DFT-PBEsol predicts that SnGe2SiO8 (space group C2, no. 5) (-3% biaxial strain parallel to (100)) has a unit-cell edge length a of 7.164 Å, a lattice constant b of 6.803 Å, a c of 7.198 Å, a calculated density of 3.977 g/cc, a mean nearest-neighbour distance of 1.719 Å and a minimum first-shell coordination distance d_min of Ge of 1.744 Å.
PET-MAD-S 1.6 (machine-learned potential) gives ZnCdSeTe (space group R3m, no. 160) (remark: without LO-TO splitting) a highest phonon wavenumber at q = 0 (without LO–TO splitting) of 203 1/cm.
rVV10 gives HfSTe (space group P3m1, no. 156) a volume of 27.0 A^3/atom.
PET-OMAD-S (machine-learned potential) gives HgZn6Te7 (space group R3m, no. 160) a volume of 28.9 A^3/atom.
PBEsol0 predicts that AlGaSb2 (space group P-4m2, no. 115) has a calculated direct gap Eg,dir of 1.549 eV.
SevenNet-0 (machine-learned potential) gives InScO3 (space group R-3c) a lowest zone-center optical phonon frequency (negative if imaginary) of -138.7 1/cm.
When unstrained Fe1.5Co1.5Si (alloy, Fm-3m) is measured, the saturation moment per atom is 1.405 μB (1.8 K, SQUID magnetometry). PBE+D2 gives Co3Fe3Si2 (space group R3m, no. 160) (-4.5% biaxial strain parallel to (0001)) a magnetization M of 1.30 μB/atom.
DFT-PBE predicts that NiFeZnO4 (space group Imma, no. 74) (+1% biaxial strain parallel to (100)) has a unit-cell edge length a of 5.749 Å, a lattice constant b of 5.885 Å, a c of 8.446 Å, a calculated density of 5.670 g/cc, a mean nearest-neighbour distance of 1.929 Å and a minimum first-shell coordination distance d_min of Ni of 1.980 Å.